Simulation summary

* ordered CdS0.5Se0.5 in R3m, (0001) in-plane biaxial strain of +3%: GGA-PBEsol volume 27.4 A^3/atom
* HfOsCoGa in F-43m: LDA volume 14.0 A^3/atom
* SnWS4 in P-6m2: HSE06+D3(BJ) volume 18.9 A^3/atom
* ScInZnSe3 in Cmcm, (010) in-plane biaxial strain of -1%: PET-OMAD-S (machine-learned potential) volume 23.2 A^3/atom
* ordered Hg0.5Zn0.5Te in R3m: AM05 volume 31.6 A^3/atom
* Cu (copper) in Fm-3m, uniaxially strained by +2% along [110]: optB86b-vdW volume 11.8 A^3/atom; vs experiment: unstrained Cu (Fm-3m): volume = 11.50 Å³/atom (diffraction)
* LaIrZn in P-6m2: GGA-PBEsol volume 21.2 A^3/atom
* AlNiCu in Imma: GGA-PBEsol volume 12.2 A^3/atom
* ordered AlAs0.75Sb0.25 in Pmm2, (001) in-plane biaxial strain of +1%: GFN1-xTB (tight binding) volume 22.7 A^3/atom
* La4CoIr3Ge4 in I-42m: r²SCAN volume 21.9 A^3/atom
* La2Mn2O3Te2 in I4/mmm, (100) in-plane biaxial strain of -1.6%: GGA-PBEsol volume 18.6 A^3/atom
* ordered LaIn0.5Ga0.5 in Fm-3m: LDA volume 27.3 A^3/atom